First-principles data

We ran SevenNet-0 (machine-learned potential) on Fe$_{4}$NbSc (F-43m) and found that its volume is 14 Å³ per atom.
We ran GGA-PBE on Al$_{10}$WNb (P312) and found that its volume is 16 Å³ per atom.
We ran GGA-PBEsol on CuAu-ordered Ga$_{2}$PAs (P-4m2) and found that its volume is 21 Å³ per atom.
We ran GGA-PBEsol on SiO$_{2}$ (Cc) (ε_[010] = -3.6%, uniaxial) and found that its volume is 15 Å³ per atom. In experiments on unstrained SiO2 (Cc), the volume is 14.74 Å³/atom (diffraction).
When Sr2TiNbO6 (P4/mmm) is calculated with PET-MAD-S 1.6 (machine-learned potential), the volume is 13 Å³ per atom.
When V2WCrN2 (P4mm) is calculated with r²SCAN, the volume is 10 Å³ per atom.
We ran SevenNet-l3i5+D3(BJ) (machine-learned potential) on SbScSe$_{2}$Te (R3m) and found that its volume is 26 Å³ per atom.
We ran PET-OMat-S (machine-learned potential) on Ti3C2Si (P63/mmc) and found that its volume is 12 Å³ per atom. Experiment gives it a volume of 11.96 Å³/atom (diffraction).
When Co3NiSi8 (C2/m) (-0.5% biaxial strain in the (001) plane) is calculated with GFN1-xTB (tight binding), the volume is 14 Å³ per atom.
When In$_{4}$YN$_{5}$ (C2/m) is calculated with MACE-MPA-0 (machine-learned potential), the volume is 13 Å³ per atom.
When AgZr$_{2}$C (P6$_{3}$/mmc) (-0.5% (0001) biaxial strain) is calculated with GGA-PBEsol, the volume is 17 Å³ per atom.
We ran PET-OMat-S (machine-learned potential) on FeCuSe$_{2}$ (P3m1) (-1.5% (0001) biaxial strain) and found that its volume is 21 Å³ per atom. As measured, unstrained FeCuSe2 (P-42c) has a volume of 21.12 Å³/atom (diffraction).
When CaSc2Sn2 (P4mm) (at 8 GPa) is calculated with GGA-PBEsol, the volume is 27 Å³ per atom.
We ran rVV10 on bcc Li and found that its volume is 20 Å³ per atom. As measured, it has a volume of 21.05 Å³/atom (20 K, diffraction).
We ran CHGNet 0.3.0 (machine-learned potential) on perovskite MnRbF$_{3}$ (ε_[110] = +1%, uniaxial) and found that its volume is 16 Å³ per atom.
We ran PET-OMat-S (machine-learned potential) on TaNbN2 (P-6m2) (+1.5% uniaxial strain along [11-20]) and found that its volume is 11 Å³ per atom.